Simulation summary

When the (11$\bar{2}$0) facet of ordered GaAs$_{0.5}$Sb$_{0.5}$ (space group P3m1, trigonal) (4.2 Å film) is calculated with PBE, the theoretical lowest direct bandgap is 1.526 eV. When bulk GaAs0.5Sb0.5 (alloy, F-43m) is measured, the band gap is 0.81 eV.

We ran RPBE on the (110) surface of InN (space group F-43m) (10.7 Å film) and found that its theoretical lowest direct bandgap is 0.452 eV. In the lab, bulk InN (zincblende, F-43m) shows a band gap of 0.61 eV (direct).

We ran HSE06 on the (001) surface of rock-salt SnSe (space group Fm-3m) (6.0 Å film) and found that its theoretical lowest direct bandgap is 1.469 eV. Experiment gives bulk SnSe (orthorhombic (GeS-type, Pnma)) a smallest direct gap of 1.07 eV (single crystal, 20 K, photoreflectance).

When the (001) facet of rock-salt lead selenide (18.5 Å film) is calculated with HSE06, the theoretical lowest direct bandgap is 1.144 eV. In experiments on bulk PbSe (rocksalt, Fm-3m), the smallest direct gap is 0.29 eV (300 K, direct).

When a sheet of WMoS2Se2 (space group Cm) (1 layer) is calculated with r2SCAN+D3(BJ), the theoretical lowest direct bandgap is 1.633 eV. Experiment gives WMoS2Se2 (alloy, P63/mmc) an optical gap of 1.74 eV (nanostructure, UV-Vis absorbance).

We ran HSE06 on ordered AlP$_{0.5}$As$_{0.5}$ (space group R3m, rhombohedral) and found that its theoretical lowest direct bandgap is 3.016 eV.

When InAlO$_{3}$ (indium aluminum oxide) (space group Cc, monoclinic) is calculated with HSE06@PBE, the theoretical lowest direct bandgap is 3.960 eV.

We ran HSE06 on a two-dimensional (2D) nanosheet of PbZnTe$_{2}$ (lead zinc telluride) (space group P6$_{3}$mc, hexagonal) (2 layers) and found that its theoretical lowest direct bandgap is 1.650 eV.

When the (001) facet of ordered Si$_{0.5}$Ge$_{0.5}$ (space group Pmma, orthorhombic) (5.5 Å film, hydrogen-capped) is calculated with HSE06@PBE, the theoretical lowest direct bandgap is 2.616 eV.

When the (010) surface of HfZrO4 (space group Pmmn) (3.6 Å film) is calculated with HSE06@PBE, the theoretical lowest direct bandgap is 5.603 eV.

We ran HSE06@PBE on the (11$\bar{2}$0) facet of ordered Ga$_{0.75}$Al$_{0.25}$N (space group P3m1, trigonal) (4.8 Å film) and found that its theoretical lowest direct bandgap is 2.524 eV. As measured, Ga0.75Al0.25N (alloy, P63mc) has a band gap of 3.95 eV (film, 106 nm, 300 K, spectroscopic ellipsometry).

We ran PBE+D3(BJ) on a two-dimensional (2D) nanosheet of As$_{2}$O$_{3}$ (arsenic(III) oxide) (space group Fdd2, orthorhombic) (2 layers) and found that its theoretical lowest direct bandgap is 3.797 eV. When bulk As2O3 (monoclinic, P21/c) is measured, the band gap is 4.0 eV.

When the (100) facet of ordered Zr$_{0.5}$Ti$_{0.5}$O$_{2}$ (space group Pmn2$_{1}$, orthorhombic) (3.9 Å film) is calculated with HSE06, the theoretical lowest direct bandgap is 5.906 eV. In experiments on bulk Zr0.5Ti0.5O2 (alloy, Pbcn), the band gap is 3.65 eV (diffuse reflectance at room temperature).

When the (11$\bar{2}$0) facet of As2 Ga2 In1 Sb1 (space group P3m1, trigonal) (4.3 Å film) is calculated with PBE+D3, the theoretical lowest direct bandgap is 1.544 eV.

When a slab cut parallel to the (11$\bar{2}$0) plane of Cs$_{2}$O (caesium oxide) (about 8 Å thick) is calculated with PBE, the theoretical lowest direct bandgap is 0.628 eV.

When the (001) facet of rock-salt lead telluride (space group Fm$\bar{3}$m, cubic) (19.3 Å film) is calculated with PBEsol, the theoretical lowest direct bandgap is 0.919 eV. As measured, bulk PbTe (rocksalt, Fm-3m) has a smallest direct gap of 0.32 eV (300 K, direct).